DFT results

Formula; Symmetry; Case; Theory; Calculated largest energy gap near the Fermi level [eV]; Calculated energy separation between the highest filled and lowest empty states [eV]; experimental value
matlockite (PbFCl); P4/nmm; -; r2SCAN; 3.904; 3.904; band gap = 5.2 eV (single crystal, reflection spectroscopy)
H2NiO2; P-3m1; under +0.75% of biaxial strain in the (0001) plane; r²SCAN+rVV10; 2.542; 2.542; unstrained H2NiO2 (P-3m1): band gap = 3.5 eV (powder, UV-Vis diffuse reflectance edge)
RbLuF4; R-3m; K substituting for Rb, 1 in 4; HSE06@PBE; 9.339; 9.339; -
InGaSSe; R3m; Pb substituting for In, 1 in 7; PBE+D3(BJ); 0.223; 0.000; -